DFT results

We ran LDA on TaRu2Si (space group P4/mmm) and found that its calculated band gap is 0.00 eV. We ran r2SCAN+D3(BJ)-ATM on KScSeTe (space group R3m) and found that its calculated band gap is 1.20 eV. When CsScGeBr6 (space group P312) (at a pressure of 2 GPa) is calculated with GGA-PBEsol, the calculated band gap is 2.25 eV. When Ag2LaCu (space group F-43m) is calculated with HSE, the calculated band gap is 0.00 eV. We ran HSE on ordered Sc0.6In0.2Al0.2N (space group Imm2) and found that its calculated band gap is 2.20 eV. When Zr2BTe (space group R-3m) is calculated with HSE, the calculated band gap is 0.00 eV. We ran M08-HX on ordered P2Se0.5S0.5 (space group P-1) and found that its calculated band gap is 2.39 eV. We ran OFR2 on CoNiTe2O2 (space group P4mm) and found that its calculated band gap is 0.00 eV. Measurements on SnS0.6Se0.4 (alloy, Pnma) find a band gap of 1.13 eV (nanostructure, diffuse reflectance). When ordered SnS0.6Se0.4 (space group R-3m) (lattice fixed to that of Pb5S3Se2) is calculated with HSE, the calculated band gap is 0.00 eV. We ran HISS on InGaAlN3 (space group Pmm2) and found that its calculated band gap is 3.13 eV. We ran HSE on Ca2AuCu3 (space group Cm) and found that its calculated band gap is 0.00 eV. We ran HSE on CaCu2Zn2 (space group I4/mmm) and found that its calculated band gap is 0.00 eV.